Calculated properties

* trigonal trizinc diantimonide in No. 164: PET-OMAD-S (machine-learned potential) V/N 21.4 Å³ per atom
* cubic barium titanium selenide in No. 221: MACE-MPA-0 (machine-learned potential) V/N 25.9 Å³ per atom
* tetragonal TaIr$_3$ in No. 139: optB88-vdW V/N 15.3 Å³ per atom; vs lab value: TaIr3 (Pm-3m): volume 14.67 Å³/atom (diffraction)
* hexagonal MoCo$_7$ in No. 187: EAM (force field) V/N 11.7 Å³ per atom
* rhombohedral LiLaTe$_2$ in No. 166: WC V/N 30.4 Å³ per atom
* hexagonal Mn$_3$Se$_4$ in No. 176, no spin: DFT (PBEsol) V/N 16.8 Å³ per atom
* tetragonal ZrPt$_6$Cu in No. 123, at 4 GPa: EAM (force field) V/N 15.2 Å³ per atom
* trigonal HfTaNbN$_3$ in No. 156: PET-OMAD-S (machine-learned potential) V/N 10.7 Å³ per atom
* orthorhombic Cs$_2$SeS$_2$ in No. 36, -3% uniaxial strain along [001]: SevenNet-0 (machine-learned potential) V/N 37.6 Å³ per atom
* trigonal SnZnTe$_2$ in No. 156: HSE06+D3(BJ) V/N 31.7 Å³ per atom
* La4AsSe3 in R-3m: DFT (PBEsol) V/N 27.6 Å³ per atom
* hexagonal MoMnCo$_6$ in No. 187: DFT (PBEsol) (remark: doubtful) V/N 10.7 Å³ per atom
* triclinic AgGaCl$_3$Br in No. 1: DFT (PBEsol) V/N 29.3 Å³ per atom
* trigonal Ni$_5$Ag$_3$In$_4$ in No. 156, +1.5% uniaxial strain along [11-20]: MACE-MPA-0 (machine-learned potential) V/N 16.0 Å³ per atom
* tetragonal CaMgNiGa$_2$ in No. 123, at 1.5 GPa: r2SCAN meta-GGA V/N 19.4 Å³ per atom
* trigonal RhNiCuAl$_2$ in No. 156, at 3 GPa: PET-OMat-S (machine-learned potential) V/N 13.9 Å³ per atom
* hexagonal silver hydrogen fluoride in No. 194: DFT (PBEsol) V/N 13.8 Å³ per atom
* A15 Cr$_3$Rh, -0.5% biaxial strain in the (001) plane: DFT (PBEsol) V/N 11.9 Å³ per atom
* trigonal InTe$_2$ in No. 164, -0.5% biaxial strain in the (10-10) plane: DFT (PBEsol) V/N 29.3 Å³ per atom
* CdMoF6 in R-3: r2SCAN+rVV10 V/N 14.0 Å³ per atom
* Hg₅SSeTe₃ in R3m, biaxially strained by +1.6% in the (0001) plane: r2SCAN meta-GGA V/N 33.1 Å³ per atom
* orthorhombic TiTaCr in No. 74: MACE-MPA-0 (machine-learned potential) V/N 15.4 Å³ per atom
* In5AlP4Sb2 in P3m1: DFT (PBEsol) V/N 27.3 Å³ per atom
* cubic Pu$_4$BiPb$_3$ in No. 221: rVV10 (remark: not the ground state) V/N 34.0 Å³ per atom
* UPt4Cu in F-43m: rVV10 V/N 17.9 Å³ per atom
* Mg2YSbO6 in R3: SevenNet-l3i5 (machine-learned potential) V/N 12.1 Å³ per atom
* tetragonal Ga$_3$PAs$_2$ in No. 119: GFN1-xTB (tight binding) V/N 23.5 Å³ per atom
* Fe7Al in I4/mmm, +1.2% biaxial strain in the (001) plane: MEAM (force field) V/N 12.1 Å³ per atom
* triclinic sulphur in No. 2, at 1 GPa: rev-vdW-DF2 V/N 24.1 Å³ per atom; vs lab value: S (Fddd) at ambient pressure: volume 25.76 Å³/atom (298 K, diffraction)
* orthorhombic Ir$_5$Ni in No. 38, at 8 GPa: DFT (PBEsol) V/N 13.3 Å³ per atom
* CdHg3Te4 in Amm2: PET-OMat-S (machine-learned potential) V/N 36.9 Å³ per atom
* cubic CaHfPb$_2$O$_6$ in No. 216: HSE06 hybrid DFT V/N 14.2 Å³ per atom